formula; space group; system; method; remark; result; expt.
rock-salt lead(II) selenide; No. 225; +3% strain applied along the [001] axis; PET-OMat-S (machine-learned potential); -; "energy difference ΔE with respect to the unstrained lattice 7.645 meV per atom; applied uniaxial stress (σ > 0 for tension) 2.584 GPa"; -
cubic VFeSb; -; at 8 GPa; LDA; -; volume 14.7 Å³ per atom; -
TiNbN₂; No. 187; -; r²SCAN; without LO-TO splitting; highest Γ-point phonon frequency 627 cm-1; -
hafnium nickel tin half-Heusler; -; -; GW (G0W0@PBE); -; calculated band gap Eg 0.96 eV; band gap 0.22 eV (half-Heusler, approximate, undoped)
InScN₂; No. 115; in the InGaN₂ lattice; B3LYP; -; calculated lowest direct band-gap energy E_dir 3.887 eV; -
BN; Fmm2; +0.5% biaxial strain in the (010) plane; LDA; -; volume 8.9 Å³ per atom; unstrained BN (F-43m): volume 5.91 Å³/atom (diffraction)
ZrNbC2; P4/mmm; 1 + 1 superlattice; GGA-PBEsol; -; "DOS within ~0.4 eV of EF 0.307 states/eV per atom; directionally averaged bare plasma frequency 5.919 eV; free-carrier plasma energy in the ab plane 5.750 eV; c-axis Drude plasma frequency 6.243 eV; product of resistivity and electron mean free path, averaged over directions 10.13 10⁻¹⁶ Ω m²; resistivity–mean free path product in the basal plane 10.61 10⁻¹⁶ Ω m²"; -
sphalerite-type cadmium selenide; -; -; MACE-MPA-0 (machine-learned potential); -; volume 30.3 Å³ per atom; CdSe (P63mc): volume 28.05 Å³/atom (diffraction)
YGa2; P6/mmm; -; PET-OMAD-S (machine-learned potential); -; "Voigt–Reuss–Hill shear modulus 54.07 GPa; polycrystalline Young's modulus (Hill) 130.1 GPa; c11 172.9 GPa; c12 53.71 GPa; c13 32.91 GPa; c33 101.2 GPa"; -
L12 lanthanum tristannide; -; -; GGA-PBE; -; formation energy from the elements -0.57 eV atom⁻¹; formation enthalpy -253 kJ/mol, or -0.655 eV/atom (AuCu3 type, 298 K, calorimetry)
zinc-blende cadmium telluride; -; -; PBEsol on HSE06 bands+SOC; -; "spherically averaged electron mobility μn (300 K) 1279 cm²/(V s); 300 K electron mobility averaged within the strain plane 1279 cm²/(V s); electron mobility μ⊥ (perpendicular to the strained plane, T = 300 K) 1279 cm²/(V s); hole mobility μh at 300 K (averaged over directions) 101.1 cm²/(V s); mean mobility of holes parallel to the strained plane at 300 K 101.1 cm²/(V s); mobility of holes along the normal to the strained plane at T = 300 K 101.1 cm²/(V s)"; electron mobility 1050 cm²/(V s) (zincblende, 300 K, high purity), hole mobility 100 cm²/(V s) (maximum value)
scheelite-type CaMoO4; I41/a; -; GGA-PBE; -; volume 13.4 Å³ per atom; volume 12.99 Å³/atom (298 K, diffraction)
VMo₃N₄; No. 187; -; GGA-PBEsol; -; "DOS within ~0.2 eV of EF 0.465 states/eV per atom; Voigt–Reuss–Hill shear modulus 213.2 GPa; polycrystalline Young's modulus (Hill) 537.4 GPa; c11 666.8 GPa; c12 186.0 GPa; c13 214.1 GPa"; -
rock-salt NaCl; Fm-3m; at 6 GPa; GW (G0W0@PBE); -; calculated band gap Eg 8.76 eV; NaCl (NaCl type, Fm-3m) at ambient pressure: band gap 8.5 eV
zinc-blende GaP; F-43m; -; r²SCAN; -; effective mass of electrons 0.31 m_e; electron mass 0.35 m_e (zincblende)
AgRhO₂; No. 166; -; GGA-PBE; doubtful: it relaxed to a cell whose proportions differ from the given one's by over 8%; volume 12.9 Å³ per atom; -